Crystal & Space group & System & Functional & Remark & Result & experiment \\
\hline
RbKSn2O3 & R-3m & - & MACE-MPA-0 (machine-learned potential) & - & incompressibility 23 GPa & - \\
tetragonal ordered Ga$_{0.8}$Al$_{0.2}$P & #82 & - & PET-OMAD-S (machine-learned potential) & - & G$_{VRH}$ 44.39 GPa; VRH-averaged elastic modulus E 112.2 GPa; c$_{11}$ 129.0 GPa; c$_{12}$ 49.25 GPa; c$_{13}$ 59.30 GPa; c$_{33}$ 119.3 GPa & - \\
tetragonal ordered Cs$_{0.5}$K$_{0.5}$F & #123 & - & r2SCAN & - & volume per atom 23.7 Å³ per atom & - \\
monoclinic AlIn$_{2}$Cu$_{3}$O$_{6}$ & #12 & (010)-oriented surface, 9.6 Å thick layer & LDA & - & CBM depth below vacuum 4.42 eV & - \\
BaSi & - & film with its surfaces parallel to the (100) planes, approximately 8 Å thick, with Y on the outermost Ba sites & LDA & - & DOS within ~0.2 eV of E$_{F}$ 1.125 states/eV per atom & - \\
tetragonal ordered Zr$_{0.5}$Ti$_{0.5}$O$_{2}$ & #119 & In$_{Ti}$, 1/5 substitution & PBEsol & doubtful & net magnetic moment of the simulation cell (spin only) 0.000 μ_B; maximum atom-resolved spin moment 0.000 μ_B & - \\
monoclinic ZrO2 & P21/c & - & HSEsol & - & calculated E$_{g}$ 5.13 eV & band gap 5.5 eV \\
monoclinic TaBiSe$_{4}$ & #8 & - & PBE & - & DOS within ~0.2 eV of E$_{F}$ 0.342 states/eV per atom & - \\
Na2CuAgCo4O8 & P-1 & - & revPBE & doubtful & CBM effective mass 1.42 mₑ & - \\
bcc V & - & (110)-oriented surface, 12.7 Å thick layer & PBE & - & calculated E$_{g}$ 0.00 eV & bulk V (Im-3m): band gap 0 eV (a metal, no gap) \\
AlN & - & - & PBEsol & - & calculated E$_{g}$ 4.11 eV & band gap 6.2 eV (2H, 300 K) \\
cubic Mg$_{3}$CaSe$_{4}$ & #221 & - & SevenNet-0 (machine-learned potential) & - & polycrystalline transverse sound velocity 2.752 km/s; elastic Debye temperature θ$_{D}$ 324.3 K & - \\
In2CTe & R3m & (11-20) surface, 5.9 Å film & PBEsol & - & calculated E$_{g}$ 0.31 eV & - \\
KI & Pm-3m & Br substituting for I, 1 in 16 & PBE+D4 & doubtful: it includes the strain energy of another functional's geometry & ΔE$_{sub}$ -0.33 eV & - \\
β-ZrNCl & - & neutral V$_{Zr}$, 24-site supercell, all Δμ = 0 relative to the elemental phases & SCAN & doubtful: it includes the strain energy of another functional's geometry & defect formation enthalpy ΔH$_{f}$ 12.41 eV & - \\
LaCu4Ni & Cmmm & - & PBE & doubtful: it includes the strain energy of another functional's geometry & alloy formation enthalpy from the P6/mmm parent compounds LaNi$_{5}$ and LaCu$_{5}$ -18.35 meV atom⁻¹ & - \\
orthorhombic Zn$_{3}$HgS$_{2}$Se$_{2}$ & #38 & Sb$_{S}$ (next to 4 Zn), 25% Sb-doped & PBEsol & - & calculated energy separation between the highest filled and lowest empty states 0.000 eV & - \\
Heusler Co$_{2}$MnSi & #225 & (110)-oriented surface, 3.9 Å thick layer & PBEsol & - & DOS within ~0.2 eV of E$_{F}$ 0.893 states/eV per atom; spin polarization P close to the Fermi level 8.29 %; maximum atom-resolved spin moment 3.287 μ_B & - \\
rhombohedral ordered Sc$_{0.5}$In$_{0.5}$N & #166 & Ge$_{N}$, 1/14 substitution & PW91 & - & calculated widest gap in the density of states around E$_{F}$ 1.029 eV; calculated energy separation between the highest filled and lowest empty states 0.000 eV & - \\
orthorhombic IrRuO$_{4}$ & #65 & P$_{O}$ (next to 2 Ir and 1 Ru), -1.5% (100) epitaxial strain ({110} in tetragonal indexing), dopant fraction 1/16 & SevenNet-l3i5 (machine-learned potential) & - & ΔE$_{sub}$ 2.55 eV & - \\
cubic Si$_{4}$GeC$_{3}$ & #215 & - & PBE & - & volume per atom 12.9 Å³ per atom & - \\
cubic SnRb$_{8}$GeS$_{8}$ & #216 & - & PET-OMat-S (machine-learned potential) & - & alloy formation enthalpy from the P$\bar{4}$3m parent compounds Rb$_{4}$GeS$_{4}$ and Rb$_{4}$SnS$_{4}$ 2.220 meV atom⁻¹ & - \\
cubic TlMoCs$_{2}$F$_{6}$ & #225 & (110)-oriented surface, 6.8 Å thick layer & r2SCAN & - & CBM depth below vacuum 1.52 eV & - \\
tetragonal MoGeSi & #107 & (100)-oriented surface, 9.8 Å thick layer & PBEsol & - & calculated E$_{g}$ 0.00 eV & - \\